Simulation summary

Crystal & Space group & Case & Method & Result & measured \\
\hline
corundum-type In$_{2}$O$_{3}$(0001) slab & #167 & 9.8 Å thick layer & PBE+D3 & calculated band gap 1.38 eV & bulk In2O3 (corundum (α), R-3c): optical gap = 3.7 eV \\
Hf$_{2}$NbN$_{3}$(001) slab & #63 & 4.5 Å thick layer & PET-OMAD-S (machine-learned potential) & surface energy 1.21 J/m2 & - \\
Cu2Sb & P4/nmm & - & PBEsol & lattice constant a 3.957 Å; lattice constant c 6.053 Å & a = 4, c = 6.1 Å (Cu2Sb type) \\
NbWSe$_{3}$Te & #156 & substitutional Ta impurity at the Nb site, 1 out of 4 & PBE+D3(BJ) & lattice constant a 3.392 Å; lattice constant c 13.02 Å; mean distance from the doped site to its 6 nearest neighbours 2.665 Å; change in volume per atom 0.124 % & - \\
ZrSnS$_{4}$ & - & two-dimensional structure & PBEsol & electron affinity 6.34 eV & - \\
InGaAl2O6 & Cm & - & PBE & mean electron mass 0.29 m_e & - \\
Ge$_{5}$STe$_{4}$(010) slab & #8 & 4.1 Å thick layer & LDA & electron affinity 4.25 eV & - \\
3R-WS$_{2}$ & #160 & two-dimensional structure, number of layers: 2 & LDA & hole mass (harmonic mean over directions) 0.795 m_e & - \\
CaCl$_{2}$ & #225 & - & HSE06@PBE & calculated band gap 6.39 eV & CaCl2 (Pnnm): band gap = 10.5 eV (single crystal, XPS and quantum yield) \\
ZnTe & P63mc & (10-10) surface, 7.4 Å film & HSE06@PBE & calculated smallest direct gap 2.293 eV & bulk ZnTe (sphalerite, F-43m): band gap = 2.25 eV (at Γ) \\
SrSn$_{4}$ & #63 & - & MACE-MPA-0 (machine-learned potential) & volume 29.3 Å³/atom & volume = 28.32 Å³/atom (293 K, diffraction) \\
Bi$_{4}$Sb$_{2}$Se$_{3}$Te$_{6}$ & #8 & two-dimensional structure, number of layers: 2 & PBE+D3(BJ) & cleavage energy 0.43 J/m2 & - \\
wurtzite BeO & - & neutral native O interstitial, 36-atom supercell at +2.4% equibiaxial strain parallel to (0001), Be-rich growth conditions & PBE & defect formation energy 8.71 eV & - \\
B$_{2}$NP(11$\bar{2}$0) slab & #160 & 5.8 Å thick layer & rVV10 & ionization energy 5.47 eV & - \\
Ta2CN & Imm2 & (100) surface, 7.4 Å film & PBEsol & surface energy 3.14 J/m2 & - \\
KAlF4 & I-4m2 & Sr substituting for K, 1 in 8 & PET-OMat-S (machine-learned potential) & substitution energy -1.23 eV & - \\